K2NaAlF6 [Fm-3m], +3% biaxial strain in the (110) plane | GGA-PBEsol (remark: without LO-TO splitting) | maximum zone-center phonon frequency (no LO-TO splitting) 579 cm^-1; vs experiment: unstrained K2NaAlF6 (Fm-3m): highest zone-centre phonon = 590 cm⁻¹ (infrared band)